DFT results

When Sr3Au2Al7 [R-3m] is calculated with DFT-PBEsol, the volume is 21.3 Å³ per atom. When YScAlN$_{3}$ [Cm] is calculated with DFT-HSE06, the volume is 11.7 Å³ per atom. We ran DFT-HSE06 on YGaN$_{2}$ [P3$_{1}$21] and found that its volume is 13.7 Å³ per atom. When Cu3Au-type Pt$_{3}$Pb is calculated with DFT-r2SCAN, the volume is 17.2 Å³ per atom. Experimentally, it has a volume of 16.71 Å³/atom (diffraction). We ran HSE06+D3(BJ) on Mo2Re2S5Te2Se [Pm] and found that its volume is 18.2 Å³ per atom. When ordered Hf$_{0.5}$Ti$_{0.5}$Ni$_{4}$ [P4/m] is calculated with DFT-HSE06, the volume is 11.8 Å³ per atom. When SrCu$_{3}$Si$_{2}$ [P6$_{3}$/mmc] is calculated with r2SCAN+D3(BJ), the volume is 16.5 Å³ per atom. We ran DFT-PBEsol on Ti4Ru6Bi2SbAs [Cm] and found that its volume is 16.6 Å³ per atom. When TiCuAl [P-6m2] is calculated with DFT-r2SCAN, the volume is 14.6 Å³ per atom. We ran DFT-HSE06 on SrMg5SeS5 [P1] and found that its volume is 19.6 Å³ per atom. We ran SevenNet-0 (machine-learned potential) on TaCo$_{6}$Al [P4/mmm] and found that its volume is 11.7 Å³ per atom. We ran MACE-MPA-0 (machine-learned potential) on MnNiSe$_{3}$ [R$\bar{3}$] (remark: not the ground state) and found that its volume is 19.0 Å³ per atom.